Computed values

According to HSE06, Pb₂Cl₅F (I4mm, tetragonal) has a calculated VBM–CBM gap of 1.98 eV. At the r²SCAN+SOC level, a (10-11)-oriented surface of RhPt (R-3m, rhombohedral) (7.0 Å thick) shows a calculated VBM–CBM gap of 0.00 eV. According to B3LYP, Mg4Zn4SeTe7 (Pmm2) has a calculated VBM–CBM gap of 2.42 eV. In the lab, Mg0.5Zn0.5O (alloy) shows a band gap of 4.5 eV (film, metastable solid solution). According to HSEsol, a (001)-oriented surface of ordered Mg₀.₅Zn₀.₅O (I4₁/amd, tetragonal) (8.5 Å thick) has a calculated VBM–CBM gap of 2.90 eV. According to HISS+SOC, a (001) film of ScZnIn₂ (thickness ≈ 7 Å, indexed as {0001} in the underlying hexagonal cell) has a calculated VBM–CBM gap of 0.00 eV. According to r²SCAN+SOC, a (11-20)-oriented surface of YInSe₂ (R3m, rhombohedral) (6.1 Å thick) has a calculated VBM–CBM gap of 1.68 eV. At the r2SCAN level, Ni₅As₂ (Ibam, orthorhombic) shows a calculated VBM–CBM gap of 0.00 eV. According to HISS+SOC, Sc₂BiSbSe₆ (Cm, monoclinic) has a calculated VBM–CBM gap of 0.77 eV. According to HSE06, Cd₃Y₃Au₂Ag (P-62m, hexagonal) has a calculated VBM–CBM gap of 0.00 eV. According to PBEsol+DMFT, the (001) surface of CaNi4Si6 (I-42m) (12.6 Å film) has a calculated VBM–CBM gap of 0.00 eV. At the rVV10 level, Pb₂CdO₂Cl₂ (C2/m, monoclinic) shows a calculated VBM–CBM gap of 2.21 eV. At the r2SCAN level, a (001)-oriented surface of FePd₅Cu₆ (Immm, orthorhombic) (5.7 Å thick) shows a calculated VBM–CBM gap of 0.00 eV. According to HSE06, a (010)-oriented surface of Ag₂TlAsS₄ (I222, orthorhombic) (10.2 Å thick) has a calculated VBM–CBM gap of 2.20 eV. At the LDA level, Cu₂AlGaBr₈ (C2, monoclinic) shows a calculated VBM–CBM gap of 1.78 eV. According to r²SCAN+SOC, Mg₂Zn₃S₃Te₂ (R3m, rhombohedral) has a calculated VBM–CBM gap of 0.83 eV. When bulk CdSnO3 (Pnma) is measured, the optical gap is 3.0 eV (at an unstated temperature). At the HSEsol level, the (010) surface of CdSnO3 (P21/m) (8.1 Å film) shows a calculated VBM–CBM gap of 2.20 eV.